Task: estimate the GGA-PBE result for SnSiO4 [F-43m].
Answer: volume 23 Å³ per atom

Q: What does GGA-PBE give for SnCO$_{4}$ [P4/nbm, tetragonal]?
A: The volume is 9 Å³ per atom.

Q: What does r²SCAN give for GeS [R3m] (+0.75% biaxial strain in the (0001) plane) (remark: doubtful: it relaxed to a cell whose proportions differ from the given one's by over 8%)?
A: The volume is 21 Å³ per atom.
In the lab, unstrained GeS (Pnma) shows a volume of 20.48 Å³/atom (diffraction).

Q: What does GGA-PBEsol give for Ni4SiGe3 [Pm] (+2% uniaxial strain along [010])?
A: The volume is 13 Å³ per atom.

Task: estimate the MACE-MPA-0 (machine-learned potential) result for Ta2NbN3 [P-6].
Answer: volume 11 Å³ per atom

Q: What does PET-OMAD-S (machine-learned potential) give for ordered Ga$_{0.5}$Al$_{0.5}$Sb [P3m1, trigonal]?
A: The volume is 29 Å³ per atom.

Q: What does GGA-PBEsol give for ZrTiO4 [Pmma]?
A: The volume is 13 Å³ per atom.

Q: What does GFN1-xTB (tight binding) give for ordered InP$_{0.5}$As$_{0.5}$ [Pmn2$_{1}$, orthorhombic] (under uniaxial strain of -0.5% in the [100] direction)?
A: The volume is 27 Å³ per atom.